Calculated properties

rhombohedral Mo₃AsP₂ (No. 155) (R32 chemical order, 42% hetero-pairs) was studied in PET-MAD-S 1.6 (machine-learned potential), where its formation energy from the elements equals -0.55 eV per atom.

Within LAK, rhombohedral CrRaF₆ (No. 166) (same cell size and shape as RaMoF₆) is found to have a calculated band gap of 0.00 eV.

orthorhombic Al₆Ag₆WMoTi₂ (No. 69) (ε_[010] = -1.2%, uniaxial) was studied in DFT (r2SCAN), where its density of states N(E) averaged over approximately EF ± 0.4 eV equals 0.655 states/eV per atom, its ΔE vs. the undeformed cell equals 0.787 meV per atom and its uniaxial stress (tension positive) equals -1.393 GPa.

trigonal Hf₆SiAs₂ (No. 143) was studied in SOGGA (remark: doubtful: it includes the strain energy of another functional's geometry), where its formation energy from the elements equals -0.83 eV per atom.

KAg2PCl6 (R3) (+2% biaxial strain in the (0001) plane) was studied in r²SCAN50, where its calculated band gap equals 6.84 eV.

Within PET-OMat-S (machine-learned potential), tetragonal PbInCo₂Ir₂Hf₂ (No. 115) (remark: without LO-TO splitting) is found to have a highest optical phonon frequency at Γ of 178 cm⁻¹.

Within GLLB-SC, BaSrSnS4 (I4mm) is found to have a calculated band gap of 1.35 eV.

Within WC, monoclinic Ag₈TiZr (No. 12) is found to have a density of states N(E) averaged over approximately EF ± 0.2 eV of 0.496 states/eV per atom.

tetragonal Ni₃Co₃FeMn (No. 99) (biaxially strained by +2.4% in the (001) plane) was studied in DFT-PBEsol, where its perpendicular strain ε⊥ along the (001) normal equals -2.651 %.

Within DFT-PBEsol, tetragonal Al₄Au₄PdNi₃Pt₄ (No. 107) is found to have a volume of 14.2 Å3/atom.

tetragonal HgCuAgGeTe₄ (No. 82) (ε_[110] = +1.6%, uniaxial) was studied in DFT-PBEsol, where its calculated band gap equals 0.00 eV.

rhombohedral Ti₂W₃Ta₂ (No. 166) was studied in HISS, where its calculated band gap equals 0.00 eV.

Within hybrid DFT (HSE06), tetragonal Ni₂RuCdC (No. 123) is found to have a volume of 11.9 Å3/atom.

Within DFT (r2SCAN), Pb3SSe2 (P-3m1) (+1.5% biaxial strain in the (0001) plane) is found to have a volume of 28.9 Å3/atom.

Within DFT (r2SCAN), SnSeO5 (C2/c) (at 6 GPa) is found to have a strong-absorption edge at α = 10 × 10⁴ cm⁻¹ of 4.310 eV, a reflectance R at λ = 589 nm of 10.22 %, an optical constant n at 589 nm of 1.940, an extinction coefficient at 589 nm of 0.000, an optical constant n at 193 nm of 2.084 and an extinction coefficient at 193 nm of 0.485.

Experiment gives AgTi (P4/mmm) a = 2.902, c = 4.077 Å (diffraction). Within DFT-PBEsol, tetragonal AgTi (No. 123) is found to have a lattice parameter a of 2.774 angstrom, a cell length c of 4.227 angstrom, a density ρ of 7.952 g/cm3, a mean nearest-neighbour distance of 2.774 angstrom and a shortest interatomic distance involving Ag of 2.774 angstrom.

trigonal Pb₂SrBa₃O₆ (No. 164) was studied in hybrid DFT (HSE06), where its density ρ equals 6.787 g/cm3, its mean nearest-neighbour distance equals 2.319 angstrom, its lattice parameter a equals 6.382 angstrom, its cell length c equals 7.004 angstrom and its mean distance between the lead site and the 3 closest atoms equals 2.136 angstrom.

tetragonal VO₂ (No. 88) (same cell size and shape as NbO₂) was studied in BLYP, where its maximum local spin moment equals 1.081 μB.

Within MACE-MPA-0 (machine-learned potential), tetragonal In₄CuNi₅ (No. 123) is found to have an elastic constant C44 of 65.43 GPa and a ν (Hill average) of 0.360.

monoclinic Ga₃BN₂As₂ (No. 6) was studied in RPA@r²SCAN, where its formation energy from the elements equals -0.27 eV per atom.

Within DFT (r2SCAN), Ru5RhPt2 (P3m1) is found to have a volume of 14.1 Å3/atom.

Within DFT (r2SCAN), trigonal Bi₄Cu₂Mg₂Ba₃ (No. 164) (biaxially strained by -1% in the (0001) plane) is found to have a lattice parameter a of 4.738 angstrom, a cell length c of 17.99 angstrom, a density ρ of 6.757 g/cm3, a mean nearest-neighbour distance of 3.024 angstrom, a min. Ba–1NN distance of 3.543 angstrom and a first-shell Ba bond distance (max.) of 3.643 angstrom.

rhombohedral CuPdPt₂Mg₄ (No. 166) was studied in r²SCAN+rVV10+SOC, where its volume equals 15.2 Å3/atom.

Within hybrid DFT (HSE06), rhombohedral As₂Ge₃S₃Te₃ (No. 160) (remark: doubtful: it includes the strain energy of another functional's geometry) is found to have a formation energy from the elements of 0.00 eV per atom.

Within DFT-PBEsol, tetragonal MoSr₂O₅ (No. 107) is found to have a formation energy from the elements of -2.52 eV per atom.

Within MS0, tetragonal Ni₂Mo₃W₃ (No. 99) is found to have a formation energy from the elements of 0.17 eV per atom.

tetragonal Mn₂WVTa₄ (No. 123) (biaxially strained by +3% in the (001) plane) was studied in DFT (r2SCAN), where its perpendicular strain ε⊥ along the (001) normal equals -2.392 %.

Within DFT-PBEsol, hexagonal TaTi₅ (No. 189) (ε_[0001] = -2.4%, uniaxial) is found to have a density of states N(E) averaged over approximately EF ± 0.2 eV of 1.502 states/eV per atom, a ΔE vs. the undeformed cell of 5.305 meV per atom and a uniaxial stress (tension positive) of -3.810 GPa.

Within rev-vdW-DF2, trigonal MoHf₄Se₅Te₅ (No. 156) is found to have a density of states N(E) averaged over approximately EF ± 0.4 eV of 0.403 states/eV per atom.

Within DFT (r2SCAN), monoclinic In₂AgCuS₃Te (No. 8) is found to have a formation energy from the elements of -0.53 eV per atom.

Within TM, BeZn2Se2Te (P3m1) is found to have a conduction-band effective mass of 0.15 m_0.

cubic Ca₃SrPo₄ (No. 221) was studied in DFT-PBEsol (remark: without LO-TO splitting), where its highest optical phonon frequency at Γ equals 143 cm⁻¹.